Calculated properties

[PW91] NbWS3Se (P3m1): density of states within about 0.4 eV of the Fermi level = 0.377 states/eV per atom
[r²SCAN] Ag1 In1 S2 (Fdd2, #43), Hg atom occupying an Ag lattice site, doped at 1 in 8, biaxially strained by -1% in the (110) plane: substitution energy = 1.1 eV
[vdW-DF-C09] Al1 La6 Mg1 (P4/mmm, #123), neutral La monovacancy (next to 2 Al, 8 La and 2 Mg), calculated in a cell of 32 atoms: density of states within about 0.4 eV of the Fermi level = 1.266 states/eV per atom
[HSE06+D3(BJ)] ordered TiNCl₀.₅Br₀.₅ (Pmm2, #25): calculated widest gap near the Fermi level = 1.605 eV, calculated gap between filled and empty levels = 1.605 eV
[MS2] Pb2SSe (R-3m), (11-20) surface, 6.5 Å film: work function = 4.4 eV
[PET-OMAD-S+D3(BJ) (machine-learned potential)] 2H-WSSe (P63mc), sheet, 1 layer: cleavage energy = 0.9 J/m2
[PBE] Au7 Cu1 (C2/m, #12): lattice constant a = 9.751 Å, lattice constant b = 2.966 Å, lattice constant c = 9.827 Å
[HSE06] diamond cubic Si (Fd-3m): calculated smallest direct gap = 3.349 eV [experiment: smallest direct gap 3.4 eV (300 K)]
[r²SCAN] TiP-type HfP (P63/mmc), (11-20) surface, 7.3 Å film: mean distance to the nearest neighbour = 2.507 Å, distance between the film's outermost nuclei = 5.941 Å, shortest distance between two atoms = 2.455 Å
[PBE] Pd4Al3Si (R3): lattice constant a = 6.950 Å, lattice constant c = 8.361 Å
[PBE] As4 Mo5 (I4/m, #87), (110) surface, 6.8 Å thick (remark: doubtful: it includes the strain energy of another functional's geometry): surface energy = 1.1 J/m2
[PBEsol] La1 Lu1 (P-6m2, #187), (11-20) surface, 8.9 Å thick: density of states within about 0.2 eV of the Fermi level = 1.800 states/eV per atom
[AM05] F1 N1 Sr1 Zn1 (P4/nmm, #129), (100) surface, 7.3 Å thick: ionization potential = 4.2 eV
[PET-OMat-S (machine-learned potential)] CaF2-type PtAl₂: formation energy = -0.9 eV/atom [experiment: formation enthalpy -252 kJ/mol, or -0.8706 eV/atom (quoted from the de Boer and Pretorius compilations)]
[MACE-MPA-0+D3(BJ) (machine-learned potential)] S1 Te1 W1 (P-6m2, #187), neutral W monovacancy (next to 6 Te), in-plane strain: -1.2% biaxial, plane: (0001), cell size: 24 atoms, μ_i = μ_i(pure element): formation energy = 0.8 eV
[PBEsol] Al2 Sc1 V1 (Pmmm, #47), (110) surface, 9.1 Å thick: density of states within about 0.2 eV of the Fermi level = 1.220 states/eV per atom
[r²SCAN] Al5 In1 N6 (P31m, #157): lattice constant a = 5.498 Å, lattice constant c = 5.101 Å
[revPBE+D3(BJ)] La2O3 (P-3m1), neutral La interstitial, under -1% of biaxial strain in the (0001) plane, 30-atom cell (remark: doubtful: the moment doesn't fit the electron count, so bands are partly filled on this k-mesh): calculated widest gap near the Fermi level = 3.093 eV, calculated gap between filled and empty levels = 0.000 eV [experiment: undoped La2O3 (P-3m1): band gap 6.0 eV]
[PBE] alpha-Al₂O₃, (10-11) surface, 7.9 Å thick: calculated band gap = 3.7 eV [experiment: bulk Al2O3 (α (sapphire), R-3c): band gap 8.8 eV]
[PBEsol] Heusler LiPd₂Ge (Fm-3m, #225): lattice constant a = 5.999 Å, density = 8.997 g/cm³, mean distance to the nearest neighbour = 2.598 Å, shortest distance between two atoms = 2.598 Å [experiment: a = 6.01 Å (Heusler (L2_1A type), X-ray diffraction)]
[PBE] WC-type NbN, -0.8% biaxial strain in the (0001) plane: lattice constant a = 2.936 Å, lattice constant c = 2.891 Å [experiment: unstrained NbN (WC type, P-6m2): a = 2.95, c = 2.772 Å (N-deficient, NbN0.80-NbN0.90)]
[LAK] Si2 Sn1 (Cm, #8) (remark: doubtful): density of states within about 0.4 eV of the Fermi level = 0.040 states/eV per atom
[PBEsol] C1 Si9 (Imm2, #44), (100) surface, 5.5 Å thick: mean distance to the nearest neighbour = 2.123 Å, distance between the film's outermost nuclei = 4.612 Å, shortest distance between two atoms = 1.797 Å
[PBE] C40 TaSi₂: formation energy = -0.5 eV/atom [experiment: formation enthalpy -119.2 kJ/mol, or -0.4118 eV/atom (298 K)]
[r²SCAN] tetragonal LaC₂ (I4/mmm, #139), (110) surface, 11.2 Å thick (remark: doubtful: it includes the strain energy of another functional's geometry): surface energy = 0.7 J/m2
[rev-vdW-DF2] Pd1 S6 Ta2 (C2/m, #12): formation energy = -1.0 eV/atom
[PBEsol+D3] alpha-quartz SiO₂, (0001) surface, 7.3 Å thick: electron affinity = 4.9 eV [experiment: SiO2 (phase not stated): electron affinity 0.9 eV]
[LAK] ordered Mg₀.₇₅Cd₀.₂₅S₀.₂₅Se₀.₂₅Te₀.₅ (Pmm2, #25) (remark: doubtful: it includes the strain energy of another functional's geometry): energy of mixing from Cd4SSeTe2 and Mg4SSeTe2 in the Pmm2 structure = 3.861 meV/atom
[PBEsol] half-Heusler NbCoSb, Sn atom occupying a Sb lattice site, 1 out of 8: lattice constant a = 5.898 Å, mean distance from the doped site to its 4 nearest neighbours = 2.592 Å, change in volume per atom = -0.036 %
[PBE] ordered PbTe₀.₁₂₅S₀.₁₂₅Se₀.₇₅ (P2/m, #10): volume = 31 Å³/atom
[SevenNet-l3i5 (machine-learned potential)] Cd3Mg2ZnTe6 (P31m): formation energy = -0.6 eV/atom
[HSE06] ordered Ga₀.₂₅Al₀.₇₅N (P-43m, #215), Si atom occupying a N lattice site, 1 out of 16: calculated widest gap near the Fermi level = 1.339 eV, calculated gap between filled and empty levels = 0.000 eV, net spin moment of the cell = 1 μB, largest spin moment on one atom = 0.217 μB [experiment: Ga0.25Al0.75N (alloy, wurtzite, P63mc): band gap 5.25 eV (film, 300 K, deep-UV photoluminescence)]